First-principles data

Formula, Space group, Case, Functional, Remark, Result, experiment
Ag2SnF6, P-31m, -, DD-r2SCANH, -, calculated Eg^dir 5.826 eV, -
rhombohedral InLaTe₂, R3m, "+2% uniaxial strain along [11-20], other dimensions held", SCAN0, -, calculated Eg^dir 2.870 eV, -
tetragonal ordered Mg₀.₅Cd₀.₅GeAs₂, I-4, at 1 GPa, DFT-r2SCAN, -, calculated Eg^dir 0.821 eV, -
rhombohedral LiBa₂O₂Br, R-3m, -, DFT-HSE06, -, calculated Eg^dir 4.804 eV, -
hexagonal Hf₂N₂Se, P6₃/mmc, -0.75% biaxial strain in the (0001) plane, DSH, -, calculated Eg^dir 3.005 eV, -
AuCu2VSe4, P-42m, -, DFT-HSE06, -, calculated Eg^dir 1.759 eV, -
rhombohedral CdGeBr₆, R-3, on the lattice of CdSiBr6, DD-r2SCANH, -, calculated Eg^dir 1.998 eV, -
MgHfN2, R-3m, -1.5% uniaxial strain along [0001], GLLB-SC, -, calculated Eg^dir 3.784 eV, -
tetragonal WTa₂HfO₁₀, P4mm, -, WC, -, calculated Eg^dir 1.955 eV, -
rhombohedral PbCd₄S₄Se, R3m, on the lattice of Cd4HgS4Se, DFT-HSE06, -, calculated Eg^dir 2.118 eV, -
pyrochlore scandium pyrosilicate, -, -, DFT-r2SCAN, -, calculated Eg^dir 4.369 eV, -
tetragonal ZrHfN₂O, I4mm, -, DFT-HSE06, -, calculated Eg^dir 3.203 eV, -
Sn3PO4F3, R3, -, DFT-r2SCAN, -, calculated Eg^dir 4.331 eV, "optical gap = 4.31 eV (at room temperature, by diffuse reflectance, on a powder)"
LaBiO2Se, P21/m, "+3% uniaxial strain along [001], other dimensions held", DFT-PBEsol, -, calculated Eg^dir 2.259 eV, -
orthorhombic hafnium germanate, Cmmm, "+3% biaxial strain in the (001) plane, other dimensions held", DFT-r2SCAN, -, calculated Eg^dir 2.005 eV, -
hexagonal Zn₂Ba₂Sb₂O, P6₃/mmc, on the lattice of Sr2Zn2Sb2O, DFT-PBEsol, -, calculated Eg^dir 0.859 eV, -
monoclinic ordered In₀.₂₅Ga₀.₂₅Al₀.₅P, Cm, "-4.5% biaxial strain in the (001) plane, other dimensions held", PBE0, -, calculated Eg^dir 3.039 eV, -
trigonal SnSrF₆, P312, +3.6% shear strain between [11-20] and [1-100], DFT-PBEsol, -, calculated Eg^dir 5.617 eV, -
tetragonal dipotassium selenate, I4/mmm, on the lattice of K2TeO4, HISS, -, calculated Eg^dir 3.086 eV, -
SnBiTe3, R-3, -, DFT (LDA), doubtful: the gap is so narrow that the bands may be crossed or inverted, calculated Eg^dir 0.085 eV, -
tetragonal lithium gallium ditelluride, P-4m2, -, PBEsol+SOC, -, calculated Eg^dir 0.358 eV, "LiGaTe2 (chalcopyrite, I-42d): band gap = 2.31 eV"
C-type lutetium disilicate, -, "+3% biaxial strain in the (100) plane, other dimensions held", DFT-r2SCAN, -, calculated Eg^dir 5.120 eV, "unstrained Lu2Si2O7 (C2/m): optical gap = 7.15 eV (10 K, exciton peak in synchrotron VUV luminescence excitation)"
rhombohedral barium metatitanate, -, +0.75% uniaxial strain along [11-20], DFT-HSE06, -, calculated Eg^dir 4.309 eV, "unstrained BaTiO3 (P4mm): smallest direct gap = 3.05 eV (298 K, optical absorption)"
cubic Zn₃PbS₄, P-43m, -, DFT-r2SCAN, -, calculated Eg^dir 2.157 eV, -
monoclinic MgAsPN₄, Cc, -, DFT-HSE06, -, calculated Eg^dir 4.257 eV, -
tetragonal NbAlCa₂O₆, I4/m, -, DFT-HSE06, -, calculated Eg^dir 4.989 eV, -
rhombohedral ordered In₀.₂Ga₀.₂Al₀.₆N, R3m, -, HLE17, -, calculated Eg^dir 1.475 eV, -
MgZnO2, I41/amd, -2.4% uniaxial strain along [001], HSE12s, -, calculated Eg^dir 5.370 eV, "MgZnO2 (alloy, P63mc): band gap = 4.5 eV (film)"
monoclinic Be₄Si₃CN₈, C2, -, r2SCAN+D3(BJ), -, calculated Eg^dir 4.016 eV, -
monoclinic BiInS₄, P2/c, -, DFT-HSE06, -, calculated Eg^dir 0.697 eV; direction-averaged hole mass mh (harmonic mean) 0.235 m0, -
MgCd3Te4, Pmm2, -, DFT-HSE06, -, calculated Eg^dir 1.888 eV, -
monoclinic ordered K₁.₅Rb₀.₅AuSb, Pm, -, MGGAC, -, calculated Eg^dir 1.497 eV, -